InSbSe$_{3}$ (R3m, no. 160) / HSE06 / calculated smallest direct gap 0.719 eV [expt.: InSbSe3 (Pnma): band gap 0.92 eV (optical measurement)]
C$_{2}$In$_{4}$Sn (R3m, no. 160), (0001) in-plane biaxial strain of +1.5% / rev-vdW-DF2 / strain normal to the (0001) plane -1.058 %
HfSi$_{4}$Ta$_{3}$ (Pmm2, no. 25) / MACE-MPA-0 (machine-learned potential) / formation energy -0.29 eV per atom
Co$_{2}$Fe (C2/m, no. 12), [001] axis strained by +1.5%, remaining dimensions unchanged / MEAM (force field) / energy relative to the unstrained cell 3.400 meV/atom / uniaxial stress, positive in tension 5.980 GPa
CuAu-ordered GaAlN2 (P-4m2) / PBEsol / calculated band gap 2.80 eV
CN$_{4}$Ti$_{3}$V$_{2}$ (R-3m, no. 166) / LDA / volume 8.8 Å³ per atom
Al$_{2}$GaSb$_{3}$ (P3m1, no. 156) / PBE0@PBE / calculated band gap 1.74 eV
Ag$_{9}$AuIn$_{2}$ (Cmmm, no. 65), +1.12% shear, axes [001] and [010] / PET-MAD-S 1.6 (machine-learned potential) / energy relative to the unstrained cell 0.270 meV/atom / shear stress 0.414 GPa
ordered LiTa$_{0.5}$Nb$_{0.5}$O$_{3}$ (R-3, no. 148) / PBEsol0 / calculated band gap 5.00 eV
Ba$_{2}$NbO$_{6}$Sc (P4/mmm, no. 123), ε_[110] = +0.5%, uniaxial / r²SCAN / volume 14.1 Å³ per atom
ordered Mg$_{0.25}$Zn$_{0.75}$O (P3m1, no. 156), [0001] axis strained by +4.5%, remaining dimensions unchanged / PBEsol (remark: doubtful) / mean electronic relative permittivity 4.696
ordered Hf$_{0.5}$Zr$_{0.5}$O$_{2}$ (P-4m2, no. 115) / PBE0 / calculated band gap 6.66 eV
ordered Zr$_{0.5}$Ti$_{0.5}$H (Pmmm, no. 47), (010) in-plane biaxial strain of +2%, no out-of-plane cell relaxation / PBEsol / density of states within about 0.2 eV of the Fermi level 0.588 states/eV per atom / mean Fermi velocity 2.765 10⁵ m/s / energy relative to the unstrained cell 8.347 meV/atom / mean in-plane stress, positive in tension 5.656 GPa
Ba$_{2}$BiO$_{6}$Ta (C2/m, no. 12), (001) in-plane biaxial strain of -0.5% / optB88-vdW / calculated band gap 2.47 eV [expt.: Ba2BiO6Ta (R-3): band gap 3.2 eV (film, 40 nm, optical absorption)]
CdAs2O6 (P-31m), -0.75% biaxial strain in the (0001) plane / PET-MAD-S 1.6+D3(BJ) (machine-learned potential) / energy relative to the unstrained cell 1.696 meV/atom / mean in-plane stress, positive in tension -3.347 GPa
ordered GaSe$_{0.5}$S$_{0.5}$ (Pmn2$_{1}$, no. 31) / PBE / lowest optical phonon at the zone centre (negative if imaginary) 53.39 cm⁻¹
ordered Sn$_{0.5}$Ge$_{0.5}$ (P6$_{3}$/mmc, no. 194) / PBEsol / density of states at the Fermi level 0.519 states/eV per atom / shear modulus (Hill average) 13.64 GPa / Young's modulus (Hill average) 37.66 GPa / energy relative to the C2/m structure 59.50 meV/atom
Ga5P2As3 (I-4m2), -0.5% uniaxial strain along [100] / PBE / volume 22.5 Å³ per atom
CCrTi (R3m, no. 160) / MACE-MPA-0 (machine-learned potential) / shear modulus (Hill average) 54.56 GPa / Young's modulus (Hill average) 147.1 GPa / elastic constant C11 310.4 GPa / elastic constant C12 123.5 GPa / elastic constant C13 128.5 GPa / elastic constant C33 159.6 GPa
Mg$_{3}$S$_{2}$Te (P3m1, no. 156) / SevenNet-0 (machine-learned potential) / elastic constant C44 14.40 GPa / Poisson's ratio (Hill average) 0.328 / longitudinal speed of sound in a polycrystal 4.848 km/s / transverse speed of sound in a polycrystal 2.452 km/s / elastic Debye temperature 274.5 K
CdFeCoO4 (Imma) / PBE+U / lattice constant a 6.063 Å / lattice constant b 6.162 Å / lattice constant c 8.640 Å
zincblende InSb, ε_[001] = +1%, uniaxial / PBE / density 5.361 g/cm³ / mean distance to the nearest neighbour 2.877 Å / shortest distance from In to its first shell of neighbours 2.877 Å / longest distance from In to its first shell of neighbours 2.877 Å / mean transverse strain -0.341 % [expt.: unstrained InSb (cubic -43m, F-43m): density 5770 kg/m³]
Zn3SeTe2 (P3m1), +1% biaxial strain in the (0001) plane / r²SCAN / mean electron effective mass 0.13 electron masses
BaO$_{6}$PbZr$_{2}$ (Pmm2, no. 25) / LDA / mean electron effective mass 0.66 electron masses